| compound | space group | case | method | remark | result | observed |
|---|---|---|---|---|---|---|
| wurtzite-stannite MgCu2SiSe4 | - | +2.4% uniaxial strain along [010] | r²SCAN | - | lowest Γ-point phonon frequency excluding acoustic modes (imaginary reported as negative) 45.00 cm^-1 | - |
| Ge1 S1 Se5 Sn2 | No. 156 | - | r²SCAN | doubtful | average ε_∞ 9.991; directionally averaged long-wavelength refractive index 3.161 | - |
| Au1 Ni5 Sn6 | No. 148 | at 8 GPa | HSE | - | average volume per atom 16.8 Å3/atom | - |
| PbCd5Se6 | C2/m | on the lattice of PbSn5Se6 | r²SCAN | doubtful: a control may not isolate what it is meant to, or may not be quite as described; without LO-TO splitting | highest Γ-point phonon frequency 157 cm^-1 | - |
| coesite (SiO2) | - | -1.2% biaxial strain in the (100) plane | GGA-PBEsol | without LO-TO splitting | highest Γ-point phonon frequency 1219 cm^-1 | unstrained SiO2 (P42/mnm): highest zone-centre phonon 966.2 cm⁻¹ (Raman) |
| Al2 Be2 N3 P3 Si2 | No. 1 | - | r²SCAN | - | mean P–neighbor distance (4 nearest neighbors) 2.206 Å | - |
| MgCd2Hg3Te6 | P3m1 | - | LDA | doubtful: it includes the strain energy of another functional's geometry | heat of formation -0.29 eV atom⁻¹ | - |
| SnGeSi | P-3m1 | - | HLE17 | - | DOS near E_F (about ±0.2 eV) 0.022 states/eV per atom | - |
| Cd1 O6 Pt3 | No. 65 | - | LDA | doubtful: it includes the strain energy of another functional's geometry | heat of formation -0.99 eV atom⁻¹ | - |
| P1 Pt5 Ti1 | No. 123 | - | r²SCAN-L | - | average volume per atom 15.6 Å3/atom | - |
| Ba1 H1 In1 Si1 | No. 156 | on the lattice of BaInGeH | HSE | - | mean nearest-neighbour distance 2.319 Å; average distance from the Si site to its 3 nearest neighbors 2.680 Å | - |
| Rh3CoGa2 | P2/m | - | LDA | - | DOS near E_F (about ±0.2 eV) 1.139 states/eV per atom; spin polarization ratio near the Fermi energy -69.33 %; largest atomic spin magnetic moment 1.817 μB | - |
| MgLu2O4 | Cmce | - | HSE | - | heat of formation -3.24 eV atom⁻¹ | - |
| ordered Mg0.25Cd0.5Zn0.25Te | No. 160 | - | GGA-PBEsol | - | average volume per atom 32.3 Å3/atom | - |
| Br4 Rb1 S1 Ta1 | No. 5 | - | HSE06+D3 | doubtful: it relaxed to a cell whose proportions differ from the given one's by over 8% | lowest Γ-point phonon frequency excluding acoustic modes (imaginary reported as negative) 30.13 cm^-1 | - |
| Al1 O6 Sr2 Ta1 | No. 12 | - | r²SCAN | - | average volume per atom 11.8 Å3/atom | - |
| NiCuIn | Imma | - | GGA-PBEsol | without LO-TO splitting | highest Γ-point phonon frequency 298 cm^-1 | - |
| ordered Ba0.5Sr0.5Ga2 | No. 216 | - | r²SCAN | - | average volume per atom 23.8 Å3/atom | - |
| Ba1 Na2 S2 | No. 164 | - | PET-MAD-S 1.6 (machine-learned potential) | - | second-order elastic constant C44 25.93 GPa; ν_H 0.245; isotropic aggregate V_P 4.724 km/s; transverse elastic wave velocity in the polycrystal 2.746 km/s; Debye temperature (elastic) 302.9 K | - |
| cinnabar HgTe | - | +2% biaxial strain in the (11-20) plane | AM05 | doubtful: it relaxed to a cell whose proportions differ from the given one's by over 8% | E_strained − E_unstrained 5.405 meV atom⁻¹; average in-plane stress (tensile positive) 1.516 GPa | - |
| Ag5Sn | R32 | +3.6% biaxial strain in the (10-10) plane | vdW-DF-cx | - | DOS near E_F (about ±0.2 eV) 0.255 states/eV per atom; E_strained − E_unstrained 19.08 meV atom⁻¹; average in-plane stress (tensile positive) 4.658 GPa | - |
| Cd4 S3 Se1 Te2 Zn2 | No. 5 | -4.5% biaxial strain in the (001) plane | Stillinger-Weber (force field) | without LO-TO splitting | highest Γ-point phonon frequency 439 cm^-1 | - |
| Ba2 Cd1 O3 | No. 71 | - | SevenNet-0 (machine-learned potential) | - | average volume per atom 19.0 Å3/atom | - |
| Ba2 Mn2 O8 Sr1 | No. 166 | - | GGA-PBEsol | - | modulus of rigidity (Hill average) 32.76 GPa; Young's modulus (Voigt–Reuss–Hill average) 86.70 GPa; second-order elastic constant C11 113.5 GPa; second-order elastic constant C12 58.51 GPa; second-order elastic constant C13 59.60 GPa; second-order elastic constant C33 164.2 GPa | - |